DFT results

PET-MAD-S 1.6 (machine-learned potential) run on Lu3InS (Pm-3m) (remark: without LO-TO splitting) finished: maximum zone-center phonon frequency (no LO-TO splitting) = 418 cm^-1
PET-OMat-S (machine-learned potential) run on Pt3Ni2In (P4/mmm), on the lattice of Pt3Ni2Au (remark: without LO-TO splitting) finished: maximum zone-center phonon frequency (no LO-TO splitting) = 230 cm^-1
MACE-MPA-0 (machine-learned potential) run on Zr2Ti3Ir (R-3m) (remark: without LO-TO splitting) finished: maximum zone-center phonon frequency (no LO-TO splitting) = 214 cm^-1
HSE06 hybrid DFT run on Sb2GaN2As (P3m1, No. 156), lattice fixed to that of In2GaN2As (remark: without LO-TO splitting) finished: maximum zone-center phonon frequency (no LO-TO splitting) = 497 cm^-1
r2SCAN meta-GGA run on RuRh5 (Cmmm) (remark: without LO-TO splitting) finished: maximum zone-center phonon frequency (no LO-TO splitting) = 235 cm^-1
r2SCAN meta-GGA run on KGdTe2 (R-3m, No. 166) (remark: without LO-TO splitting) finished: maximum zone-center phonon frequency (no LO-TO splitting) = 147 cm^-1
DFT (PBEsol) run on CdSnO2 (I-42d), on the lattice of CdZnO2 (remark: without LO-TO splitting) finished: maximum zone-center phonon frequency (no LO-TO splitting) = 500 cm^-1
r2SCAN meta-GGA run on YTiF6 (Fm-3m) (remark: doubtful: the run may have ended in a false, metastable or unconverged electronic or spin state; without LO-TO splitting) finished: maximum zone-center phonon frequency (no LO-TO splitting) = 710 cm^-1
PET-OMat-S (machine-learned potential) run on Nb5Ge (Cmmm, No. 65) (remark: without LO-TO splitting) finished: maximum zone-center phonon frequency (no LO-TO splitting) = 240 cm^-1
PET-OMat-S (machine-learned potential) run on InN (F-43m), at 5 GPa (remark: without LO-TO splitting) finished: maximum zone-center phonon frequency (no LO-TO splitting) = 461 cm^-1; vs measured: InN (F-43m): highest zone-centre phonon 457 cm⁻¹ (film, Raman scattering)
GAM run on AgAlO2 (P63/mmc), +1.5% biaxial strain in the (11-20) plane, other dimensions held (remark: without LO-TO splitting) finished: maximum zone-center phonon frequency (no LO-TO splitting) = 707 cm^-1; vs measured: unstrained AgAlO2 (3-layer polytype, R-3m): highest zone-centre phonon 711 cm⁻¹ (powder, Raman)
DFT (PBEsol) run on MgCd4ZnSe6 (P3m1, No. 156) (remark: without LO-TO splitting) finished: maximum zone-center phonon frequency (no LO-TO splitting) = 300 cm^-1